First-principles data

Ba$_2$BiInS$_5$ [#36] by r2SCAN+rVV10 -> volume per atom 27.2 Å^3/atom [experiment: volume 27.36 Å³/atom (293 K, diffraction)]
Ba$_2$Pt$_3$Ag$_6$Cd$_8$(11$\bar{2}$3) slab [#166] by r²SCAN -> E$_{surf}$ 0.80 J/m²
MnV$_2$Se$_3$ [#187] by r²SCAN -> maximum atomic magnetic moment μ$_{max}$ 4.38 Bohr magnetons, magnetisation μ$_{0M}$ 0.00 T, ferromagnetic stabilization energy relative to the lowest competing magnetic order -171 meV per magnetic atom
hexagonal MnPtGa [#194], elements: metals by r²SCAN -> lowest antisite pair formation energy 1.27 eV